vdW-DF-cx gives a nanosheet of orthorhombic MoReS3Te (Pmn21) (layer count 1) a calculated band gap Eg of 0.00 eV. HSE03 predicts that a sheet of Hf3TiS4Se4 (Cm) (2 layers) has a calculated band gap Eg of 0.84 eV. DFT-HSE06 gives the (010) facet of monoclinic Sn2Te5 (C2/m) (10.7 Å thin film) a calculated band gap Eg of 0.86 eV. DFT-HSE06 gives orthorhombic K2SiP2 (Ibam) a calculated band gap Eg of 1.99 eV. CAM-B3LYP predicts that rhombohedral YBi3C6N12 (R3) has a calculated band gap Eg of 5.86 eV. DFT-HSE06 predicts that the (10-10) facet of trigonal Fe2Co (P-3m1) (6.9 Å thin film) has a calculated band gap Eg of 0.00 eV. BEEF-vdW predicts that the (001) facet of tetragonal Ag4SnSe5 (I4/m) (5.5 Å thin film) has a calculated band gap Eg of 0.00 eV. HSE12 predicts that a (110) surface slab of Cd2ZnSe3 (~8 Å slab cut parallel to the {21-30} planes of the hexagonal parent structure) has a calculated band gap Eg of 2.97 eV. vdW-DF3-opt1 predicts that rhombohedral BaIrGa2 (R-3m) has a calculated band gap Eg of 0.00 eV. DFT-r2SCAN gives tetragonal Pt10PbGeP2 (I4/mmm) a calculated band gap Eg of 0.00 eV. HSEsol predicts that the (100) facet of monoclinic Zr2Pt2Ga (C2/c) (17.7 Å thin film) has a calculated band gap Eg of 0.00 eV. DFT-PBEsol predicts that the (100) facet of orthorhombic CsAgSe4 (P212121) (8.6 Å thin film) has a calculated band gap Eg of 0.55 eV. Measurements on bulk CsAgSe4 (P212121) find a band gap of 1.63 eV (optical diffuse reflectance). HSE03 predicts that the (001) surface of CaSn2Te3 (Immm) (13.4 Å film) has a calculated band gap Eg of 0.44 eV. OFR2 predicts that the (10-10) surface of Mn5Ir (P-62m) (7.6 Å film) has a calculated band gap Eg of 0.00 eV. HSE12s gives monoclinic Sr2Cu2SiGe3 (Pm) a calculated band gap Eg of 0.00 eV. r²SCAN+rVV10 predicts that tetragonal CaCoSb2 (P4/nmm) has a calculated band gap Eg of 0.00 eV. GW (G₀W₀@r²SCAN) predicts that the (0001) facet of rhombohedral MgMn2F6 (R-3) (5.1 Å thin film) (remark: doubtful) has a calculated band gap Eg of 8.08 eV. DFT-HSE06 predicts that the (100) facet of tetragonal CoCu8 (I4/mmm) (11.3 Å thin film) has a calculated band gap Eg of 0.00 eV. DFT-HSE06 gives rhombohedral VMoF6 (R-3) a calculated band gap Eg of 2.50 eV. DFT-HSE06 predicts that the (10-10) surface of Ti3Co2Cu3 (P-62m) (5.6 Å film) has a calculated band gap Eg of 0.00 eV. HISS predicts that trigonal FrAgSnCl6 (P312) has a calculated band gap Eg of 4.26 eV. DFT-HSE06 gives monoclinic PtCd2Ag2 (Cm) a calculated band gap Eg of 0.00 eV. DFT-PBEsol gives the (10-10) facet of hexagonal Ti3Nb3Ge2Si (P-62m) (11.8 Å thin film) a calculated band gap Eg of 0.00 eV. HSEsol predicts that orthorhombic Se (Cmcm) has a calculated band gap Eg of 0.00 eV. As measured, Se (hexagonal (grey, metallic), P3121) has a band gap of 1.79 eV (300 K).